Computed values

FePb4 [P4/mcc], keeping the FeSn4 lattice by HSE (remark: doubtful) => C44 1.40 GPa, VRH Poisson's ratio 0.435, speed of sound (longitudinal, polycrystalline) 3.102 km/s, isotropic aggregate VS 1.050 km/s, ΘD (elastic) 126.4 K
Cu2CdSiSe4 [I-42m] by r²SCAN => electron effective mass m* 0.11 m0
RbKTiCl6 [I-4], on the lattice of RbKZrCl6 by r²SCAN (remark: doubtful) => electron effective mass m* 3.25 m0
LuCu5 [F-43m] by r²SCAN => crystallographic density Dx 9.940 g/cm3, mean nearest-neighbor separation 2.569 Å, lattice parameter a 6.905 Å, mean Lu-site bond distance (CN = 16) 2.896 Å [experimental value: a = 6.97 Å (powder)]
YbZnSbF [P4/nmm] by HSE (remark: 4f levels left out) => computed lowest direct bandgap 1.054 eV
MgPbSnSe3 [P3m1] by r²SCAN => mean atomic volume 25.8 A^3/atom
BaSn [R-3m] by PET-OMat-S (machine-learned potential) => mean atomic volume 41.7 A^3/atom [experimental value: BaSn (Cmcm): volume = 38.53 Å³/atom (diffraction)]
Au7Cu [Cmmm] by r²SCAN => mean atomic volume 16.8 A^3/atom
TaMo3 [Fm-3m] by EAM (force field) => bulk elastic modulus 257 GPa
Ti2Ag5 [R-3m], at 12 GPa by LAK => N(E) within ~0.2 eV of EF 0.507 states/eV per atom
ordered Ba0.5Ca0.5Mg2As2 [Cmmm] by GGA-PBEsol (remark: doubtful: the gap is so narrow that the bands may be inverted) => harmonic average of the effective mass of holes over crystal directions 0.396 m0
ScAlGe [Cmcm] by MS1 (remark: doubtful: it includes the strain energy of another functional's geometry) => ΔEf -0.62 eV atom⁻¹